Simulation summary

Compound, Space group, Case, Method, Remark, Result, measured
NbTaC₂, P4mm, -, BEEF-vdW, -, formation energy -0.6 eV per atom, -
LuSc₃N₄, P6̄m2, -, MS2, -, electron effective mass 0.35 electron masses, -
TiMoSiGe, Pmm2, -, r2SCAN meta-GGA, -, volume 15 Å³ per atom, -
BaSr3Ni4Si4, I4mm, +1.5% biaxial strain in the (100) plane, DFT (PBEsol), -, volume 24 Å³ per atom, -
RbTlS5, Cm, -, DFT (PBEsol), -, hole mass (harmonic mean over directions) 1.239 m_e; shear modulus (Hill average) 7.38 GPa; Young's modulus (Hill average) 17.97 GPa; Poisson's ratio (Hill average) 0.218; longitudinal speed of sound in a polycrystal 2.269 km/s, -
AgCu₂SiS₄, I4̄2m, -, HSE06 hybrid DFT, doubtful: it includes the strain energy of another functional's geometry, formation energy -0.4 eV per atom, -
Ni₂Ag₃, R3̄m, -, PBEsol+SOC, doubtful, largest spin moment on one atom 0.249 μB, -
In₂Al₂PAs₃, Pmm2, -, r²SCAN+D4, -, volume 25 Å³ per atom, -
Sc₃Tl₂InTe₆, C2/m, -, HSE06 hybrid DFT, -, volume 32 Å³ per atom, -
WFeCoSi, F-43m, on the lattice of NbFeCoSi, WC, -, magnetic moment 0.6 μB per atom, -
Ba₂Bi₃, Immm, -, r2SCAN meta-GGA, -, volume 39 Å³ per atom, "volume 38.43 Å³/atom (293 K, diffraction)"
Ba₂InSn₃, Cm, -, DFT (PBEsol), -, mean distance from the Sn site to its 4 nearest neighbours 3.089 Å, -
L10-ordered IrMn, -, +0.75% uniaxial strain along [001], HSE06 hybrid DFT, -, volume 14 Å³ per atom, unstrained IrMn (P4/mmm): volume 13.53 Å³/atom (diffraction)
MgScZr, P3m1, -, DFT (PBEsol), -, "elastic constant C33 136.6 GPa; elastic constant C44 25.77 GPa; Drude plasma energy (mean over directions) 3.091 eV; Drude plasma energy (in the basal plane) 3.313 eV; Drude plasma energy (along c) 2.592 eV; resistivity times mean free path, ρλ (mean over directions) 14.81 10⁻¹⁶ Ω m²", -
BaFeSeO6, P312, on the lattice of BaFeTeO6, TASK, doubtful, largest spin moment on one atom 3.686 μB, -
Sc₂ZnCdSn₂, Amm2, -, r2SCAN meta-GGA, -, volume 21 Å³ per atom, -
MoRh₆Al, P4/mmm, -, HSE06 hybrid DFT, -, density of states within about 0.2 eV of the Fermi level 0.386 states/eV per atom, -
Rb2LiAlF6, Fm-3m, -, DFT (PBEsol), -, calculated band gap 7.5 eV, -
KRbTl₂O₂, Cm, "-2.4% biaxial strain in the (010) plane, other dimensions held", PBEsol+D3, -, calculated smallest direct gap 1.702 eV, -
SrHfNiAs₂, I4̄m2, -, DFT (PBEsol), -, bulk modulus 71 GPa, -
YAgAu₂, I4/mmm, -, r2SCAN meta-GGA, -, "density of states within about 0.2 eV of the Fermi level 0.475 states/eV per atom; mean Fermi velocity 7.604 10⁵ m/s; Drude plasma energy (mean over directions) 6.394 eV; Drude plasma energy (in the basal plane) 6.388 eV; Drude plasma energy (along c) 6.407 eV; resistivity times mean free path, ρλ (mean over directions) 10.21 10⁻¹⁶ Ω m²", -
zinc-blende BeO, -, +1% biaxial strain in the (110) plane, MS2, -, volume 7 Å³ per atom, unstrained BeO (P63mc): volume 6.90 Å³/atom (diffraction)
chalcopyrite AgAlTe₂, -, -, DFT (PBEsol), -, calculated band gap 1.1 eV, band gap 2.2 eV (chalcopyrite)
TiRhAg₂, I4/mmm, at 1.5 GPa, PET-OMat-S (machine-learned potential), without LO-TO splitting, highest zone-center phonon 225 cm⁻¹, -
CsBrF₂, R3̄m, +1.5% biaxial strain in the (0001) plane, HSE06 hybrid DFT, -, calculated smallest direct gap 4.899 eV, -
Pb₅ZnSe₆, C2/m, -, DFT-LDA, doubtful, hole mass (harmonic mean over directions) 0.210 m_e, -
CsCaP, P4/nmm, -, BEEF-vdW, -, elastic Debye temperature 193.6 K, -
TiVSi, P4/nmm, -, r2SCAN meta-GGA, -, lowest optical phonon at the zone centre (negative if imaginary) 168.1 cm⁻¹, -
Mo2IrSi3, P4/mmm, +1% biaxial strain in the (110) plane, vdW-DF-cx, -, "density of states within about 0.2 eV of the Fermi level 0.650 states/eV per atom; energy relative to the unstrained cell 2.798 meV/atom; mean in-plane stress, positive in tension 3.149 GPa", -
NaScSSe, P3m1, -, mBEEF, -, volume 24 Å³ per atom, -
KLiGa₂S₄, I4̄, -, DFT (PBEsol), -, elastic Debye temperature 258.8 K, -
4H-Ge, -, -1.6% uniaxial strain along [11-20], GW (G₀W₀@HSE06), -, calculated band gap 0.8 eV, -